compound; space group; system; experiment; functional; volume per atom [Å^3/atom]
CsScO2; R-3m; -; -; PET-MAD-S 1.6 (machine-learned potential); 16.2
PbCdSn₂Sb₄ (lead cadmium tin antimonide); I4̄; -0.8% (001) biaxial strain; -; DFT (r2SCAN); 37.9
MgCd₅S₆ (magnesium cadmium sulfide); R3; -; -; DFT-PBEsol; 24.3
PdTe₅ (palladium telluride); P2/m; -; -; hybrid DFT (HSE06); 29.1
Ga₅InSe₃Te₃; Cm; +1% [010] uniaxial strain; -; r²SCAN+D3(BJ); 28.6
intermetallic BaAu₂Cu₃; P6/mmm; -; -; SG4; 18.5
intermetallic Ni₂CuAl₄; I4/mmm; -; -; SevenNet-l3i5 (machine-learned potential); 13.7
TiPb₂O₆ (titanium lead oxide); P3̄1m; -; -; r²SCAN+rVV10; 12.2
intermetallic LaGa₂; Fd3̄m; -; LaGa2 (P6/mmm): volume 23.79 Å³/atom (diffraction); r²SCAN+SOC; 21.6
CsPbBr3; I4/mcm; -; CsPbBr3 (Pnma): volume 39.83 Å³/atom (diffraction); DFT (LDA); 36.9
intermetallic WMnAl; I4mm; -; -; LAK; 13.7
InGa₃As₄ (indium gallium arsenide); P3m1; -; -; PET-MAD-S 1.6 (machine-learned potential); 24.2
NiPtCu8; P4/m; +1.6% biaxial strain in the (001) plane; -; EAM (force field); 11.7
intermetallic CoNi₇; Fm3̄m; -; -; TM; 10.4
Hf2TaNbC4; P2/m; -; -; DFT-PBEsol; 11.5
Ca₂LaSi₆ (calcium lanthanum silicide); P6/mmm; -; -; DFT-PBEsol; 20.2
CaBa3; Fm-3m; -; -; DFT (LDA); 49.6
intermetallic TiW₅; P3̄m1; -; -; hybrid DFT (HSE06); 15.7
intermetallic Zr₃In₂Al; P4/mmm; -; -; r²SCAN+SOC; 21.0
intermetallic NiCu₃In₂; P3̄m1; -; -; hybrid DFT (HSE06); 14.7
LaPt4Pd; F-43m; -; -; DFT-PBEsol; 17.8
6H-CSi; -; -; volume 10.36 Å³/atom (6-layer polytype, diffraction); GFN1-xTB (tight binding); 11.3
hcp Pd; -; -; Pd (Fm-3m): volume 14.75 Å³/atom (diffraction); DFT (LDA); 14.2
AgBr₃INa₃; Pm3̄m; -; -; SG4; 26.7
C₂NTi₆Zr₃; C2/m; -; -; DFT-PBEsol; 15.2
Mg₃Se₂Te₂Zn; Amm2; -; -; HISS; 28.6
HfAu₃S₄ (hafnium gold sulfide); P4̄3m; -; -; DFT (r2SCAN); 26.5
B₃P₂Sb; Imm2; at 4 GPa; -; DFT (r2SCAN); 13.2
SrMgPt₂Si₂ (strontium magnesium platinum silicide); P3̄m1; -; -; PET-OMAD-S (machine-learned potential); 18.8
AsClSe; P3m1; at 4 GPa; -; r²SCAN+D3(BJ); 21.7
CMgScSnTi; Pmmm; -; -; SOGGA; 16.4
Cd₂Hg₂SSe₃; P3m1; -; -; Stillinger-Weber (force field); 27.2